Computed values

Within r²SCAN, KFeV2O7 (space group #13) is found to have a maximum atom-resolved spin moment of 4.090 Bohr magnetons. MnTiO3 (space group R3c) (+3% biaxial strain in the (0001) plane, other dimensions held) was studied in r²SCAN, where its maximum atom-resolved spin moment equals 4.489 Bohr magnetons, its E_strain equals 24.50 meV per atom and its mean in-plane stress σ_∥ (positive = tensile) equals 11.72 GPa. In experiments on unstrained MnTiO3 (R3c), the ordered moment is 3.9 μB (for Mn, 2 K, neutron diffraction). VBr2 (space group #164) (in the unit cell of VI2) was studied in LDA (VWN), where its maximum atom-resolved spin moment equals 2.605 Bohr magnetons. Within GGA-PBE, Cs2MnAs2 (space group #63) is found to have a maximum atom-resolved spin moment of 3.250 Bohr magnetons. MgMnTe2 (space group #156) (in the unit cell of MgZnTe2) was studied in LDA+U, where its maximum atom-resolved spin moment equals 4.381 Bohr magnetons. Within GGA-PBE, Mn2SeTe (space group #187) is found to have a maximum atom-resolved spin moment of 3.887 Bohr magnetons. Within GGA-PBE, Li2MnV3O8 (space group #160) (uniaxial strain ∥ [0001]: -1.5%, transverse dimensions constant) is found to have a maximum atom-resolved spin moment of 4.106 Bohr magnetons, an E_strain of 1.680 meV per atom and a stress along the uniaxial loading direction (positive for tension) of -2.980 GPa. Ca2MnMoO6 (space group #166) was studied in r²SCAN, where its maximum atom-resolved spin moment equals 4.390 Bohr magnetons. Within rVV10+U, LaBiFe2O6 (space group #146) (ferromagnetically ordered) is found to have a maximum atom-resolved spin moment of 4.295 Bohr magnetons. Ir2CoAl3 (space group #12) was studied in GGA-PBEsol, where its maximum atom-resolved spin moment equals 0.116 Bohr magnetons. GdOBr (space group #129) (biaxially strained by -3% in the (001) plane, cell otherwise fixed) was studied in PBE+D3(BJ), where its maximum atom-resolved spin moment equals 6.766 Bohr magnetons, its E_strain equals 23.14 meV per atom and its mean in-plane stress σ_∥ (positive = tensile) equals -6.363 GPa. Within HSEsol, Ba2FeTaO6 (space group #123) (ferromagnetic (110) sheets with alternating magnetization) is found to have a maximum atom-resolved spin moment of 4.129 Bohr magnetons. Nb3VO8 (space group #65) (uniaxial strain ∥ [010]: -1%) was studied in r²SCAN (remark: not the ground state; doubtful: the result may have an error that comes from the set-up or the analysis), where its maximum atom-resolved spin moment equals 1.753 Bohr magnetons. Within PBE+U, Eu3Al2P4 (space group #15) is found to have a maximum atom-resolved spin moment of 6.730 Bohr magnetons. An atomically thin sheet of NdLaSe6 (in the unit cell of NdLaTe6) was studied in HSE06, where its maximum atom-resolved spin moment equals 3.007 Bohr magnetons. NaLi2VO4 (space group #31) was studied in PBE+U, where its maximum atom-resolved spin moment equals 0.000 Bohr magnetons. KFe2F5 (space group C2/c) was studied in r²SCAN, where its maximum atom-resolved spin moment equals 3.720 Bohr magnetons. TaV3O8 (space group #65) ((100) biaxial strain, ε = -0.8%) was studied in GGA-PBEsol, where its maximum atom-resolved spin moment equals 1.360 Bohr magnetons, its E_strain equals 2.724 meV per atom and its mean in-plane stress σ_∥ (positive = tensile) equals -5.093 GPa. Li2CoMnF7 (space group #12) was studied in r²SCAN, where its maximum atom-resolved spin moment equals 3.860 Bohr magnetons. Within HSEsol, Pr3InO (space group Pm-3m) is found to have a maximum atom-resolved spin moment of 1.989 Bohr magnetons. Within LDA, Mn2Co4GeSb (space group #166) ((0001) biaxial strain, ε = -3%) is found to have a maximum atom-resolved spin moment of 2.883 Bohr magnetons and a mean in-plane stress σ_∥ (positive = tensile) of -11.83 GPa. Ba2MnB6O12 (space group #148) was studied in PBE+U, where its maximum atom-resolved spin moment equals 4.660 Bohr magnetons. Na3V4Au (space group #59) was studied in GGA-PBE, where its maximum atom-resolved spin moment equals 0.000 Bohr magnetons. Within LDA, Cr2SiO4 (space group #70) (uniaxial strain ∥ [001]: -1.5%) is found to have a maximum atom-resolved spin moment of 3.398 Bohr magnetons. InCrV2O8 (space group C2/m) (-1% biaxial strain in the (001) plane) was studied in GGA-PBEsol, where its maximum atom-resolved spin moment equals 2.630 Bohr magnetons, its E_strain equals 1.740 meV per atom and its mean in-plane stress σ_∥ (positive = tensile) equals -1.966 GPa. Within PBE+U, CuCoNbO4 (space group #91) is found to have a maximum atom-resolved spin moment of 2.690 Bohr magnetons. Within PBE+U, Mg16EuAl12 (space group I-43m) is found to have a maximum atom-resolved spin moment of 6.710 Bohr magnetons. Within GGA-PBEsol, TaV2MoO6 (space group #146) (remark: doubtful) is found to have a maximum atom-resolved spin moment of 1.901 Bohr magnetons. Within GGA-PBEsol, O3-type NaCrS2 (biaxially strained by -3% in the (0001) plane, cell otherwise fixed) is found to have a maximum atom-resolved spin moment of 2.838 Bohr magnetons, an E_strain of 19.20 meV per atom and a mean in-plane stress σ_∥ (positive = tensile) of -6.064 GPa. Measurements on unstrained NaCrS2 (O3-type layered, rhombohedral, R-3m) find an ordered moment of 3 μB (for Cr, quoted experimental value). Within GGA-PBE, MnCr2O4 (space group #227) (remark: not the ground state) is found to have a maximum atom-resolved spin moment of 4.337 Bohr magnetons. Within GGA-PBEsol, NiVBiO6 (space group #9) is found to have a maximum atom-resolved spin moment of 0.895 Bohr magnetons. Within HSE06, distorted inverse spinel LiCuVO4 is found to have a maximum atom-resolved spin moment of 0.736 Bohr magnetons. In the lab, LiCuVO4 (Imma) shows an ordered moment of 0.31 μB (orthorhombically distorted inverse spinel, single crystal, for Cu, elastic neutron diffraction).